- fayalite (iron(II) orthosilicate), temperature: 300: Boltzmann equation in the hybrid HSE06 (remark: without scattering by spins, k-mesh untested) average lattice thermal conductivity at 300 K from the Boltzmann transport equation (HSE06) 3.65 W m⁻¹ K⁻¹, smallest eigenvalue of κ_lat (HSE06, phonon BTE, T = 300 K) 1.89 W m⁻¹ K⁻¹, lattice thermal conductivity anisotropy ratio κ_max/κ_min at 300 K (BTE, HSE06) 2.43; vs lab value: thermal conductivity = 3 W/(m K) (polycrystal, 94% dense, 295 K, quoted from Takeda et al.)
- ordered Ga₀.₂Al₀.₈As (P2₁), temperature: 300: Boltzmann equation in the hybrid HSE06 average lattice thermal conductivity at 300 K from the Boltzmann transport equation (HSE06) 38.19 W m⁻¹ K⁻¹, smallest eigenvalue of κ_lat (HSE06, phonon BTE, T = 300 K) 36.55 W m⁻¹ K⁻¹, lattice thermal conductivity anisotropy ratio κ_max/κ_min at 300 K (BTE, HSE06) 1.12, average phonon broadening relative to mode frequency at 300 K from the BTE with the HSE06 hybrid functional 0.30 %, coherence fraction κ_C/κ_L at 300 K (HSE06, BTE) 0.00 %
- BaB₂C₈ (Cm), temperature: 300: Boltzmann equation in the hybrid HSE06 average lattice thermal conductivity at 300 K from the Boltzmann transport equation (HSE06) 61.30 W m⁻¹ K⁻¹, average phonon broadening relative to mode frequency at 300 K from the BTE with the HSE06 hybrid functional 0.89 %, coherence fraction κ_C/κ_L at 300 K (HSE06, BTE) 1.18 %
- SnGeSi4 (R-3m), temperature: 300: Boltzmann equation in the hybrid HSE06 (remark: k-mesh untested) average lattice thermal conductivity at 300 K from the Boltzmann transport equation (HSE06) 38.11 W m⁻¹ K⁻¹, HSE06 lattice thermal conductivity along the least conductive direction at 300 K 15.64 W m⁻¹ K⁻¹, lattice thermal conductivity anisotropy κ_max/κ_min at 300 K (HSE06) 3.2
- CsTiNbO₅ (cesium titanium niobium oxide) (Pnma), temperature: 300: Boltzmann equation in the hybrid HSE06+D3 average lattice thermal conductivity at 300 K from the Boltzmann transport equation (HSE06) 2.88 W m⁻¹ K⁻¹, smallest eigenvalue of κ_lat (HSE06, phonon BTE, T = 300 K) 1.14 W m⁻¹ K⁻¹, lattice thermal conductivity anisotropy ratio κ_max/κ_min at 300 K (BTE, HSE06) 4.74, average phonon broadening relative to mode frequency at 300 K from the BTE with the HSE06 hybrid functional 2.64 %, coherence fraction κ_C/κ_L at 300 K (HSE06, BTE) 12.89 %
- molybdenum oxide trifluoride (MoOF₃) (Imm2), temperature: 300: Boltzmann equation in the hybrid HSE06+D3 (remark: without scattering by spins) average lattice thermal conductivity at 300 K from the Boltzmann transport equation (HSE06) 3.24 W m⁻¹ K⁻¹, smallest eigenvalue of κ_lat (HSE06, phonon BTE, T = 300 K) 1.59 W m⁻¹ K⁻¹, lattice thermal conductivity anisotropy ratio κ_max/κ_min at 300 K (BTE, HSE06) 4.13
- InGa₂P₃ (indium gallium phosphide) (I4̄m2), temperature: 300: Boltzmann equation in the hybrid HSE06 average lattice thermal conductivity at 300 K from the Boltzmann transport equation (HSE06) 52.55 W m⁻¹ K⁻¹, smallest eigenvalue of κ_lat (HSE06, phonon BTE, T = 300 K) 38.85 W m⁻¹ K⁻¹, lattice thermal conductivity anisotropy ratio κ_max/κ_min at 300 K (BTE, HSE06) 1.53, average phonon broadening relative to mode frequency at 300 K from the BTE with the HSE06 hybrid functional 0.39 %, coherence fraction κ_C/κ_L at 300 K (HSE06, BTE) 0.11 %
- delafossite CuFeO2 (R-3m), temperature: 300: Boltzmann equation in the hybrid HSE06 (remark: without scattering by spins) average lattice thermal conductivity at 300 K from the Boltzmann transport equation (HSE06) 23.92 W m⁻¹ K⁻¹, smallest eigenvalue of κ_lat (HSE06, phonon BTE, T = 300 K) 17.89 W m⁻¹ K⁻¹, lattice thermal conductivity anisotropy ratio κ_max/κ_min at 300 K (BTE, HSE06) 2.01; vs lab value: thermal conductivity = 8.6 W/(m K) (301 K)
- Na₂BaGa₂O₂N₂ (P4₂/m), temperature: 300: Boltzmann equation in the hybrid HSE06 average lattice thermal conductivity at 300 K from the Boltzmann transport equation (HSE06) 5.73 W m⁻¹ K⁻¹, HSE06 lattice thermal conductivity along the least conductive direction at 300 K 3.62 W m⁻¹ K⁻¹, lattice thermal conductivity anisotropy κ_max/κ_min at 300 K (HSE06) 2.8, HSE06 average phonon linewidth-to-frequency ratio at 300 K 1.4 %, coherence fraction κ_C/κ_L at 300 K (HSE06, BTE) 5.00 %
- Be2BO2(BO3) (Ima2), temperature: 300: Boltzmann equation in the hybrid HSE06 average lattice thermal conductivity at 300 K from the Boltzmann transport equation (HSE06) 20.03 W m⁻¹ K⁻¹, smallest eigenvalue of κ_lat (HSE06, phonon BTE, T = 300 K) 10.09 W m⁻¹ K⁻¹, lattice thermal conductivity anisotropy ratio κ_max/κ_min at 300 K (BTE, HSE06) 3.02, average phonon broadening relative to mode frequency at 300 K from the BTE with the HSE06 hybrid functional 1.66 %, coherence fraction κ_C/κ_L at 300 K (HSE06, BTE) 2.17 %
- LiIrMo₃O₈ (lithium iridium molybdenum oxide) (P6₃mc), temperature: 300: Boltzmann equation in the hybrid HSE06 average lattice thermal conductivity at 300 K from the Boltzmann transport equation (HSE06) 28.91 W m⁻¹ K⁻¹, smallest eigenvalue of κ_lat (HSE06, phonon BTE, T = 300 K) 23.68 W m⁻¹ K⁻¹, lattice thermal conductivity anisotropy ratio κ_max/κ_min at 300 K (BTE, HSE06) 1.33, average phonon broadening relative to mode frequency at 300 K from the BTE with the HSE06 hybrid functional 0.42 %, coherence fraction κ_C/κ_L at 300 K (HSE06, BTE) 0.81 %
- BaMgMn2O6 (P-31m), temperature: 300: Boltzmann equation in the hybrid HSE06 (remark: without scattering by spins) average lattice thermal conductivity at 300 K from the Boltzmann transport equation (HSE06) 11.69 W m⁻¹ K⁻¹, HSE06 lattice thermal conductivity along the least conductive direction at 300 K 3.66 W m⁻¹ K⁻¹, lattice thermal conductivity anisotropy κ_max/κ_min at 300 K (HSE06) 4.3
- MgSe₂ (magnesium selenide) (Pnnm), temperature: 300: Boltzmann equation in the hybrid HSE06 average lattice thermal conductivity at 300 K from the Boltzmann transport equation (HSE06) 6.78 W m⁻¹ K⁻¹, smallest eigenvalue of κ_lat (HSE06, phonon BTE, T = 300 K) 5.50 W m⁻¹ K⁻¹, lattice thermal conductivity anisotropy ratio κ_max/κ_min at 300 K (BTE, HSE06) 1.52, average phonon broadening relative to mode frequency at 300 K from the BTE with the HSE06 hybrid functional 1.79 %, coherence fraction κ_C/κ_L at 300 K (HSE06, BTE) 1.55 %
- potassium cuprate(III) (KCuO₂) (Cmcm), temperature: 300: Boltzmann equation in the hybrid HSE06 average lattice thermal conductivity at 300 K from the Boltzmann transport equation (HSE06) 6.53 W m⁻¹ K⁻¹, HSE06 lattice thermal conductivity along the least conductive direction at 300 K 1.82 W m⁻¹ K⁻¹, lattice thermal conductivity anisotropy κ_max/κ_min at 300 K (HSE06) 8.2, HSE06 average phonon linewidth-to-frequency ratio at 300 K 2.7 %, coherence fraction κ_C/κ_L at 300 K (HSE06, BTE) 4.74 %
- Be3CoS4 (I-42m), temperature: 300: Boltzmann equation in the hybrid HSE06 (remark: without scattering by spins) average lattice thermal conductivity at 300 K from the Boltzmann transport equation (HSE06) 46.45 W m⁻¹ K⁻¹, smallest eigenvalue of κ_lat (HSE06, phonon BTE, T = 300 K) 42.99 W m⁻¹ K⁻¹, lattice thermal conductivity anisotropy ratio κ_max/κ_min at 300 K (BTE, HSE06) 1.12
- molybdenum(III) fluoride (MoF₃) (R32), temperature: 300: Boltzmann equation in the hybrid HSE06 (remark: without scattering by spins) average lattice thermal conductivity at 300 K from the Boltzmann transport equation (HSE06) 3.96 W m⁻¹ K⁻¹, smallest eigenvalue of κ_lat (HSE06, phonon BTE, T = 300 K) 3.36 W m⁻¹ K⁻¹, lattice thermal conductivity anisotropy ratio κ_max/κ_min at 300 K (BTE, HSE06) 1.54